ordered In0.75Ga0.25Se0.5S0.5 (space group P3m1)
functional: PBE+D3(BJ)
electron effective mass m*: 0.11 m_e

IrPdGe (space group P4/nmm)
functional: DFT-r2SCAN
DOS within ~0.4 eV of E_F: 0.643 states/eV per atom

InBP2(11-20) surface (space group R3m), d_slab = 5.4 Å
functional: DFT-PBE
E_vac − E_CBM: 4.04 eV

In2Al3AsSb4 (space group R3m), (11-20) surface, 8.9 Å film
functional: DFT-PBE
surface energy per unit area: 0.39 J m⁻²

zinc-blende Si0.5Ge0.5
functional: optB88-vdW
largest normal-mode wavenumber at the simulation cell's Brillouin-zone center: 395.4 cm⁻¹
mixing energy relative to Ge and Si in the Fd-3m structure: 48.16 meV atom⁻¹

Ti3O5 (space group Cmcm), (001) surface, 14.9 Å film
functional: DFT-r2SCAN
DOS within ~0.2 eV of E_F: 0.339 states/eV per atom
spin polarization near the Fermi level: 18.05 %
largest local magnetic moment (spin contribution): 0.387 Bohr magnetons

WSiC2(11-20) surface (space group R3m), d_slab = 7.7 Å
functional: WC
work function φ: 4.55 eV

Mg2Sb3(11-20) surface (space group P-3m1), d_slab = 7.2 Å
functional: DFT-r2SCAN
DOS within ~0.2 eV of E_F: 0.448 states/eV per atom

In2GaAsP2(010) surface (space group Cc), d_slab = 6.2 Å
functional: HSEsol
E_vac − E_CBM: 4.61 eV

Sr3HfNb2O9 (space group Cmmm)
functional: rSCAN
remark: doubtful: it includes the strain energy of another functional's geometry
enthalpy of formation: -3.25 eV atom⁻¹

zinc-blende cadmium telluride(110) surface (space group F-43m), d_slab = 16.1 Å
functional: DFT-PBE
E_vac − E_CBM: 4.02 eV
observed: CdTe (F-43m): electron affinity = 4.5 eV (300 K)

boron arsenide, (110)-cut slab, roughly 14 angstroms thick
functional: DFT-PBEsol
calculated band gap: 0.23 eV

ordered TiS1.5Te0.5 (space group P3m1)
functional: r2SCAN+rVV10
DOS within ~0.4 eV of E_F: 0.535 states/eV per atom

ordered Hf0.5Ti0.5O2 (space group C2/m)
functional: MACE-MPA-0+D3(BJ) (machine-learned potential)
mean atomic volume: 12.8 Å3/atom

TiIrSi (space group Pnma)
functional: PET-MAD-S 1.6 (machine-learned potential)
enthalpy of formation: -1.10 eV atom⁻¹

WMo3S8 (space group Pmm2), Se substituting for S (site 1 of 4), 1 in 16
functional: DFT-PBE
remark: doubtful: it includes the strain energy of another functional's geometry
substitution energy: 0.36 eV

orthorhombic lanthanum tantalate, Hf_Ta defect, 1 in every 4 substituted
functional: DFT-PBEsol
a: 3.962 Å
lattice constant b: 14.74 Å
lattice constant c: 5.622 Å
average distance from the impurity site to the 6 nearest atoms: 2.055 Å
per-atom volume change ΔV/V_0: 1.328 %

hcp cobalt (space group P6_3/mmc)
functional: EAM (force field)
mean atomic volume: 11.1 Å3/atom
observed: volume = 11.07 Å³/atom (diffraction)

TaZrCN(110) surface (space group P4/mmm), d_slab = 6.7 Å
functional: PET-MAD-S 1.6 (machine-learned potential)
surface energy per unit area: 1.46 J m⁻²

rock-salt aluminum nitride
functional: DFT-PBE
mean atomic volume: 8.5 Å3/atom
observed: AlN (P63mc): volume = 10.43 Å³/atom (diffraction)

Au2AgSn (space group P-6m2)
functional: DFT (LDA)
remark: without LO-TO splitting
top zone-centre optical mode: 159 cm⁻¹

WTiSe4, free-standing 2D crystal
functional: DFT-r2SCAN
work function φ: 5.62 eV

In3GaSe4, sheet
functional: MACE-MPA-0 (machine-learned potential)
enthalpy of formation: -0.54 eV atom⁻¹

ordered Sc0.6In0.2Al0.2N (space group I4mm)
functional: DFT-PBE
electron effective mass m*: 0.25 m_e

CdZnPF(11-20) surface (space group P-6m2), d_slab = 8.1 Å
functional: DFT-r2SCAN
remark: doubtful: it includes the strain energy of another functional's geometry
surface energy per unit area: 0.30 J m⁻²

Ga4AlAs5 (space group Imm2)
functional: DFT-PBEsol
enthalpy of formation: -0.33 eV atom⁻¹

ordered Sn0.4Ge0.6(100) surface (space group C2/m), H-capped slab of thickness 6.2 Å
functional: vdW-DF-C09
IP: 4.79 eV

ordered Ta0.5Nb0.5N(11-20) surface (space group P-6m2), d_slab = 7.4 Å
functional: DFT-PBE
DOS within ~0.2 eV of E_F: 0.462 states/eV per atom

InGa2Sb3(11-20) surface (space group P3m1), d_slab = 8.8 Å
functional: DFT-HSE06
IP: 4.95 eV

W2MoGe2Si4 (space group Imm2)
functional: DFT-r2SCAN
a: 3.247 Å
lattice constant b: 9.741 Å
lattice constant c: 7.933 Å

Ta3Mo3Al2C4 (space group P3m1)
functional: DFT-PBEsol
DOS within ~0.4 eV of E_F: 0.490 states/eV per atom

tungsten mononitride(10-10) surface (space group P6_3/mmc), d_slab = 4.9 Å
functional: DFT-PBEsol
DOS within ~0.2 eV of E_F: 0.414 states/eV per atom